DFT results

1. monoclinic Nb8Mo2Co2Pt3 (space group Pm): r2SCAN bulk modulus 222 GPa
2. tetragonal Ac2NTe (space group P4/nmm): PBEsol energy of formation -1.4 eV/atom
3. SrCuZnGaSe2S2 (space group P31): HSE06 calculated least direct gap 2.50 eV
4. monoclinic KBiO2 (space group C2/c): the study of doping limits (r2SCAN, against HSE06's band edges) p-type doping limit above the valence-band top 0.31 eV, n-type doping limit below the conduction-band bottom -0.19 eV
5. tetragonal SrRu2O8 (space group I-4): r2SCAN shear modulus 13 GPa, Young's modulus 33 GPa
6. rhombohedral Cs2Rb6K4Na2Si4Te3F24 (space group R-3m): r2SCAN density 3.23 g/cm³, energy above competing phases 31 meV/atom, cohesive energy 4.24 eV/atom
7. hexagonal Bi2Zr9N6 (space group P-62m), He_i: r2SCAN binding energy of one added He atom -0.83 eV, volume that one added He atom takes up 2.8 Å³, change of the cell's net moment with one He atom added -0.18 μB
8. orthorhombic CdTiO3 (space group Pna21): r2SCAN volume 11 Å³/atom; vs lab value: volume 11.03 Å³/atom (diffraction)
9. HfTa2N (space group P4/nmm), (001) surface: r2SCAN work function 3.0 eV
10. CsNi3In4 (space group R-3m): r2SCAN+rVV10 bulk modulus 35 GPa
11. B2 CoGa (space group Pm-3m): PBEsol volume 11 Å³/atom; vs lab value: volume 11.92 Å³/atom (diffraction)
12. monoclinic Ba4V2O8Te (space group C2/m), Vac_O: the study of a defect (r2SCAN, against HSE06's band edges) defect's formation energy in mid-gap, under the growth that favours it 0.57 eV